DFT results

## Pb(SCN)Cl (Pnma)
DFT-HSE06 results
calculated band-gap energy: 3.98 eV

## C₂H₇As (P1̄)
r2SCAN+D4 results
calculated band-gap energy: 4.70 eV

## dysprosium oxide (Dy₂O₃) (P3̄m1)
DFT-HSE06 results
remark: 4f levels left out
calculated band-gap energy: 5.83 eV
measured: Dy2O3 (Ia-3): band gap = 4.9 eV (optical edge)

## Ta2MoO8 (Cm)
DFT-HSE06 results
calculated band-gap energy: 2.51 eV

## CuFe₄S₄ (Pmm2)
DFT-HSE06 results
calculated band-gap energy: 0.52 eV

## Si₂O₃(OH)₂ (Cmc2₁)
r2SCAN+rVV10 results
calculated band-gap energy: 6.03 eV

## Pa₂W₂O₁₁ (Cmm2)
DFT-HSE06 results
calculated band-gap energy: 3.98 eV

## Rb₃Pt₂Sc₃S₁₀ (Cm), start: r²SCAN
GW (G0W0@r2SCAN) results
calculated band-gap energy: 2.69 eV